DFT results

Calculations on AlGaIn₂P₄ (space group P3m1, No. 156) (at p = 6 GPa) with HSE yield a calculated minimum direct band gap of 1.728 eV.
With HSE06+D3, we obtain for SiAsS (space group P-1) a calculated minimum direct band gap of 2.653 eV.
Calculations on MgB₂GeN₄ (space group I-42m, No. 121) with B3LYP yield a calculated minimum direct band gap of 5.095 eV.
Calculations on Ta₂GaAlO₈ (space group Cm, No. 8) with GGA-PBEsol yield a calculated minimum direct band gap of 4.440 eV.
Calculations on Sn2Ge3Se2Te3 (space group R3m) with HSE yield a calculated minimum direct band gap of 0.771 eV.
With r²SCAN, we obtain for Al₄SbN₃ (space group P2₁, No. 4) a calculated minimum direct band gap of 2.149 eV.
With HSE, we obtain for AlIn₅P₄As₂ (space group P3m1, No. 156) (under biaxial strain of +1.6% in the (0001) plane) a calculated minimum direct band gap of 1.192 eV, an E(ε) − E(0) of 5.886 meV atom⁻¹ and a mean in-plane stress (negative in compression) of 2.246 GPa.
Experimentally, TeO2 (alpha-TeO2 (paratellurite), P41212) has a smallest direct gap of 3.79 eV (powder, diffuse reflectance spectroscopy). With DD-RSH-CAM, we obtain for TeO2 (space group P212121) a calculated minimum direct band gap of 5.056 eV.